Compound  Symmetry  Case  Functional  Remark  Result  lab value
LiMnPO₄ (lithium manganese phosphate)  Pnma  -  HSE06  -  computed band gap 4.79 eV  -
Co₂NiC  I4̄2m  -  PBE  -  lattice constant a 8.308 Å; lattice constant c 4.184 Å  -
BaCrMnO₄  Pmn2₁  -  PBE+U  -  net magnetic moment 0.00 μB/atom  -
LiC  F-43m  -  PBEsol+D3(BJ)  -  density of states within about 0.2 eV of the Fermi level 1.125 states/eV per atom; mean Fermi velocity 3.657 10⁵ m/s  -
W₄SeTe₇  P3m1  (0001) plane strained biaxially by +2%  HSE06@PBE  -  computed band gap 0.79 eV  -
zinc-blende GaAs  F-43m  +2% uniaxial strain along [111]  PBE  -  energy relative to the unstrained cell 3.406 meV/atom; uniaxial stress, positive in tension 2.258 GPa  -
hexagonal GST-147  P3̄m1  -  rev-vdW-DF2  -  density 6.358 g/cm³; mean distance to the nearest neighbour 3.033 Å; lattice constant a 4.304 Å; lattice constant c 23.65 Å; mean distance from the Sb site to its 6 nearest neighbours 3.106 Å  density = 6.503 g/cm³ (trigonal, calculated from lattice parameters), a = 4.21, c = 23.65 Å (hexagonal)
TaNbO₅  Pmc2₁  (010) plane strained biaxially by +1.2%  PET-MAD-S 1.6 (machine-learned potential)  -  energy relative to the unstrained cell 1.320 meV/atom; mean in-plane stress, positive in tension 1.346 GPa  -
InN (indium nitride)  -  (0001) plane strained biaxially by +0.75%  PET-OMAD-S (machine-learned potential)  -  lowest optical phonon at the zone centre (negative if imaginary) 78.66 cm⁻¹  -
LaScSi₂O₇  C2  at 12 GPa  SevenNet-0 (machine-learned potential)  -  volume 11.9 Å³/atom  -
InS (indium monosulfide)  P6̄m2  keeping the InSe lattice  PBE0  -  computed band gap 1.68 eV  unstrained InS (orthorhombic, Pnnm): band gap = 2.07 eV (4.2 K)
CsCl-type LuAu  -  (111) plane strained biaxially by -2%  LDA  -  density of states within about 0.2 eV of the Fermi level 0.488 states/eV per atom; mean Fermi velocity 7.055 10⁵ m/s  -
W3MoSe6Te2  Pmm2  -  LDA  doubtful: it includes the strain energy of another functional's geometry  formation energy -0.50 eV/atom  -
MgCdTe₂  P3m1  (0001) plane strained biaxially by -1.5%  PET-MAD-S 1.6 (machine-learned potential)  -  energy relative to the unstrained cell 3.163 meV/atom; mean in-plane stress, positive in tension -0.942 GPa  -
4H-SnS2  P63mc  -  PBE+D3(BJ)  -  formation energy -0.53 eV/atom  SnS2 (P-3m1): formation enthalpy = -154 kJ/mol (298 K)
ZnGa₆SiN₈  P4̄2m  -  PET-OMat-S (machine-learned potential)  -  formation energy -0.55 eV/atom  -
θ-alumina  C2/m  (001) plane strained biaxially by +3%  PET-OMat-S (machine-learned potential)  -  volume 10.1 Å³/atom  unstrained Al2O3 (C2/m): volume = 9.37 Å³/atom (diffraction)
Li₄WO₄  I4/m  -  PET-OMat-S (machine-learned potential)  -  volume 10.7 Å³/atom  -
Sc2ZnSiO6  P21/c  +2.25% shear strain between [100] and [010]  LDA  doubtful  hole mass (harmonic mean over directions) 2.304 m_e  -
SnSiO₄  Pnc2  -  rigid-ion Morse (force field)  doubtful: it relaxed to a cell whose proportions differ from the given one's by over 8%  bulk modulus 176 GPa  -
GaAlAsSb  I2₁2₁2₁  -  PET-OMAD-S (machine-learned potential)  without LO-TO splitting  highest zone-center phonon frequency 344 cm-1  -
Cs₂HgCl₄ (cesium tetrachloromercurate)  P2₁  -  HSE06@PBE  -  computed band gap 4.35 eV  -
Zr₂Se₃Te  Cm  -  r2SCAN+D3(BJ)  -  shortest distance from Zr to its first shell of neighbours 2.671 Å; longest distance from Zr to its first shell of neighbours 2.906 Å  -
RhAl₄  I4/m  keeping the CoAl₄ lattice  r2SCAN  -  density of states within about 0.2 eV of the Fermi level 0.287 states/eV per atom  -